Computed values

PBEsol run on orthorhombic AgAuTe in Cmcm, -4.5% uniaxial strain along [001], other dimensions held finished: lowest q = 0 optical phonon frequency ν_opt (minus sign if imaginary) = 12.47 cm⁻¹
PBEsol run on tetragonal KNaAl2Te4 in I422, +3% uniaxial strain along [001] finished: strain averaged over the two transverse directions = -0.521 %
PBE run on Ta2AsP in Imm2, -3% biaxial strain in the (001) plane finished: density of states N(E) averaged over approximately E_F ± 0.2 eV = 0.134 states/eV per atom, ΔE vs. the undeformed cell = 34.40 meV/atom, mean in-plane stress σ_∥ (positive = tensile) = -11.11 GPa
PBEsol run on PbCuOS in Pmmm finished: density of states N(E) averaged over approximately E_F ± 0.2 eV = 0.393 states/eV per atom, average v_F = 4.993 10⁵ m/s
LDA run on LiCuBr2, 2D form, +1% uniaxial strain in its plane, at right angles to a shortest lattice vector (remark: doubtful: the reference from which the result counts may be unsound) finished: electron affinity = 3.21 eV
LDA run on AlBAsSb in Pmm2 finished: density of states N(E) averaged over approximately E_F ± 0.2 eV = 0.052 states/eV per atom
LDA run on Sr2MgWO6 in I4/m, +0.5% uniaxial strain along [001] finished: electron effective mass m* = 1.13 m_0
r²SCAN run on orthorhombic KCu2TaSe4 in Ama2, -1% biaxial strain in the (010) plane finished: mean atomic volume = 26.0 Å³ per atom [measured: unstrained KCu2TaSe4 (Ama2): volume 25.52 Å³/atom (diffraction)]
HSE03 run on ZnPbSSe in P3m1 finished: calculated lowest direct band-gap energy E_dir = 1.900 eV
r²SCAN run on trigonal PbCaSb4O12 in P-31m (remark: doubtful: it includes the strain energy of another functional's geometry) finished: ΔE_f = -1.88 eV/atom
PBEsol run on Ba2TaIrO6 in P4/mmm, +1.5% biaxial strain in the (001) plane finished: density of states N(E) averaged over approximately E_F ± 0.2 eV = 0.310 states/eV per atom, ΔE vs. the undeformed cell = 7.317 meV/atom, mean in-plane stress σ_∥ (positive = tensile) = 5.802 GPa
r²SCAN run on cubic IrInAs in F-43m finished: mean atomic volume = 19.7 Å³ per atom
RPBE run on monoclinic Pb2HfRuO6 in C2/m finished: magnetization M = 0.20 μB/atom
MACE-MPA-0 (machine-learned potential) run on orthorhombic ordered Ta0.5Nb0.5C in Pmm2 finished: lowest q = 0 optical phonon frequency ν_opt (minus sign if imaginary) = 84.99 cm⁻¹
PET-OMAD-S (machine-learned potential) run on trigonal NbGeCSi in P3m1 finished: mean atomic volume = 16.1 Å³ per atom
SevenNet-l3i5+D3(BJ) (machine-learned potential) run on monoclinic hafnia finished: mean atomic volume = 11.5 Å³ per atom [measured: volume 11.53 Å³/atom (diffraction)]